Computed values

SrSbF₅ (Pbcm) / DFT (r2SCAN) / rigidity modulus 21 GPa / tensile modulus 55 GPa
Mg₃In₂S₆ (R3) / r²SCAN+rVV10 / rigidity modulus 17 GPa / tensile modulus 44 GPa
Ca₃ScAlSi₃O₁₂ (Ia3̄) / r²SCAN+U / ΔH_f -3.47 eV/atom
Mn₂Ni₅Si (Pbam) / DFT (r2SCAN) / minimum anti-site pair energy 0.62 eV
B19 MoPt / DFT (r2SCAN) / ΔH_f -0.35 eV/atom
MnCoGa₂ (P4/mmm) / DFT (r2SCAN) / total magnetic moment per atom 0.65 μ_B/atom [expt.: MnCoGa2 (Fm-3m): saturation moment per atom = 0.335 μB (5 K, magnetometry)]
Sc3Se2S2 (Cmmm) / DFT (r2SCAN) / rigidity modulus 51 GPa / tensile modulus 124 GPa
La3Ga4Ge4 (P2/m) / r²SCAN+rVV10 / volumetric mass density 6.43 g/cc / energy relative to the most stable decomposition products 13 meV atom⁻¹ / cohesion energy 4.44 eV/atom / density of states at the Fermi level 0.14 per eV per atom
Nd₄Ni₃Ga(0 0 1) surface (Pmm2), slab: large / DFT (r2SCAN) / ΔE_O* (r2SCAN) -1.90 eV
Sc₆ReSb₂(213̄0) surface (P6̄2m) / r²SCAN+rVV10 / surface energy per unit area 1.31 J/m²
MnFeAl₄ (Cmmm) / DFT (r2SCAN) / maximum local magnetic moment 3.06 μB / spontaneous magnetization 0.00 T / magnitude of the spin polarisation P at the Fermi energy 0.00 % / energy gain of the FM state over the most stable alternative spin configuration -65.3 meV per magnetic atom
ErNiSn (Pnma) / DFT (r2SCAN) / volumetric mass density 9.68 g/cc / energy relative to the most stable decomposition products -44 meV atom⁻¹ / density of states at the Fermi level 0.50 per eV per atom
Sc₆WO₁₂ (R3̄) / r²SCAN+rVV10 / elongation of the equilibrium crystal shape 1 / flatness of the minimum-surface-energy crystal shape 1.21 / fraction of the Wulff shape covered by the predominant {hkl} family 49 % / mean surface energy of the equilibrium morphology 1.31 J/m² / E_f of a 5 nm nanoparticle -3.493 eV/atom / degree of sphericity of the equilibrium crystal habit 0.88
Ba₁₆Mn₇VO₃₂ (C2/m) / r²SCAN+U / cell volume per atom 14.8 Å³ per atom
ZrSnTe₄ (Cmc2₁) / DFT (r2SCAN) / ΔH_f -0.65 eV/atom
Zr₄Pt₂N (Fd3̄m) / DFT (r2SCAN) / compression modulus 183 GPa
Sb₂Se₂S (R3̄m) / r²SCAN+D4 / total magnetic moment per atom 0.00 μ_B/atom
CdZn₃O₄ (P3m1) / DFT (r2SCAN) / ΔH_f -1.49 eV/atom
Rb₃Bi₂I₆Br₃(0001) surface (P3̄m1) / r²SCAN+rVV10 / surface energy per unit area 0.09 J/m²
CaSe (F4̄3m) / r²SCAN+rVV10 / cell volume per atom 34.8 Å³ per atom
Gd₈Ga₇BO₂₄ (P1̄) / DFT (r2SCAN) (remark: the magnetic order is undecided) / total magnetic moment per atom 0.00 μ_B/atom
PdSbAs (P2₁3) / DFT (r2SCAN) / ΔH_f -0.33 eV/atom
Fe₅Co₄ (I4/mmm) / DFT (r2SCAN) / mean surface energy of the equilibrium morphology 2.762 J/m² / flatness of the minimum-surface-energy crystal shape 1 / elongation of the equilibrium crystal shape 1 / E_f of a 5 nm nanoparticle 0.047 eV/atom
CaB₂C₂ (I4/mcm) / TASK / excess of the minimum direct energy gap over E_g (DFT, TASK functional) 0.16 eV
Cd₄TeSe₃ (I4̄2m) / hybrid DFT (HSE06) / theoretical energy band gap 1.47 eV
tetragonal BiOBr / HSE06+D3 / theoretical minimum direct band gap 3.30 eV / theoretical band gap including spin-orbit coupling 2.67 eV / volumetric mass density 8.45 g/cc / energy relative to the most stable decomposition products -94 meV atom⁻¹ [expt.: smallest direct gap = 3.0 eV (293 K, optical absorption), band gap = 2.65 eV (powder, diffuse-reflectance absorption edge), density = 8.082 g/cm³ (tetragonal, 288 K)]
half-Heusler ScAuSn (F4̄3m) / DFT (r2SCAN) / volumetric mass density 8.87 g/cc / energy relative to the most stable decomposition products -165 meV atom⁻¹ / cohesion energy 4.39 eV/atom
layered perovskite Sr₂MoO₄(1 0 1) surface (I4/mmm) / DFT (r2SCAN) / surface energy per unit area 1.22 J/m²
alpha-Al₂O₃ / hybrid DFT (HSE06) / theoretical energy band gap 7.83 eV [expt.: band gap = 8.8 eV]
ThMgPb (I4/mmm), (001) surface / DFT (r2SCAN) / work function Φ 3.10 eV
Ca₃V₂O₇ (Cmc2₁) / r²SCAN+U / volumetric mass density 4.00 g/cc
LiBeSb (P6₃mc) / r²SCAN+rVV10 (remark: another defect is cheaper) / minimum anti-site pair energy 1.69 eV